First-principles data

When Mn3Ga (space group Pm-3n) (+0.5% uniaxial strain along [111]) is calculated with PBEsol, the net spin moment is 0.22 μB per atom. Experiment gives unstrained Mn3Ga (tetragonal D0_22, I4/mmm) a saturation moment per atom of 0.25 μB (approximate value).

When Bi2TiAlO6 (space group Amm2) (+2% uniaxial strain along [010]) is calculated with LDA, the net spin moment is 0.00 μB per atom.

We ran PBE on PbSb2O6-type NiO₆Sb₂ and found that its net spin moment is 0.22 μB per atom.

We ran LDA on CdI2-type Br₂Fe (space group P3̄m1, no. 164) (uniaxial strain ∥ [112̄0]: -1%) and found that its net spin moment is 1.33 μB per atom. Experiment gives unstrained Br2Fe (P-3m1) a saturation moment per atom of 1.416 μB (in a saturating field, 4.2 K, magnetization above the metamagnetic transition at 3.15 T).